Task: estimate the r²SCAN result for Zr6RuPt [I4/mmm].
Answer: interband contribution to ε_2 at 3 eV 15 and interband contribution to ε_2 at 5 eV 9.9

Q: What does r²SCAN give for K2SeF6 [#164]?
A: The effective hole mass parallel to the ab plane is 3.6 m₀ and the hole effective mass along the c axis is 23 m₀.

Q: What does r²SCAN give for YRbS4 [#125]?
A: The energy separation between the two highest valence bands is 0.74 eV.

Q: What does r²SCAN give for Ni4DyB [#191]?
A: The G is 84.9 GPa, the Young's modulus (Y) is 220 GPa, the Poisson's ratio (μ) is 0.29, the D_calc is 9.36 g/cm3, the bulk modulus of elasticity is 177 GPa and the universal anisotropy factor A_U is 0.05.

Q: What does r²SCAN give for Mg6IrAu5 [Cmmm]?
A: The ε_1 at 633 nm is -20 and the imaginary permittivity ε″ at 633 nm is 16.

Task: estimate the r²SCAN result for Hf2VRh [P4/mmm].
Answer: magnetization M 0.0 μB/atom

Task: estimate the r²SCAN result for Ga8AgCu2 [#12].
Answer: average Bader volume per Cu atom 14.4 Å³, average Bader volume per Ag atom 20.3 Å³ and average Bader volume per Ga atom 17.8 Å³

Task: estimate the r²SCAN result for In3Pd2Sr4 [#12].
Answer: partial DOS of Sr 4d states at E_F per eV and Sr atom 0.41, partial DOS of Pd 4d states at E_F per eV and Pd atom 0.15, partial DOS of In 5s states at E_F per eV and In atom 0.037 and partial DOS of In 5p states at E_F per eV and In atom 0.48

Q: What does r²SCAN+U give for Ba2LuCu3O6 [P4/mmm]?
A: The cell volume per atom is 15 A^3/atom.
As measured, it has a volume of 14.55 Å³/atom (diffraction).

Task: estimate the r²SCAN+U+rVV10 result for VBe2CsCl8 [#148].
Answer: calculated direct gap E_g^dir 1.52 eV

Task: estimate the r²SCAN result for NbHfLaO6 [#163].
Answer: energy separation between the two highest valence bands 0.02 eV

Q: What does r²SCAN give for AuPdYCa [#38]?
A: The σ_abs/V for a small spherical nanoparticle in water at λ = 400–700 nm is 26 μm²/μm³ and the σ_abs/V for a small spherical nanoparticle in water at λ = 700–1350 nm is 6.7 μm²/μm³.